DFT results

Compound	Space group	Case	Functional	Volume [Å³ per atom]	measured
YW6P4Cl4	P-1	uniaxially strained by -0.8% along [010]	DFT (PBE)	19	-
GeS	R3m	-	DFT-LDA	19	GeS (Pnma): volume = 20.48 Å³/atom (diffraction)